Computed values

Compound, Space group, Case, Functional, Remark, Result, measured
Al₃NiPtRu, C2/m, -, WC, doubtful: it includes the strain energy of another functional's geometry, formation energy -0.78 eV per atom, -
Al₁₂Mo, Im3̄, -, MACE-MPA-0 (machine-learned potential), -, volume 16.4 Å³ per atom, -
AsSe₃Tl₃, R3m, "(112̄0) surface plane, 9.7 Å film", revPBE, doubtful: it includes the strain energy of another functional's geometry, surface energy γ 0.05 J/m2, -
AgS₂Sb, C2/c, -, MACE-MPA-0 (machine-learned potential), -, volume 22.8 Å³ per atom, AgS2Sb (Cc): volume 23.17 Å³/atom (diffraction)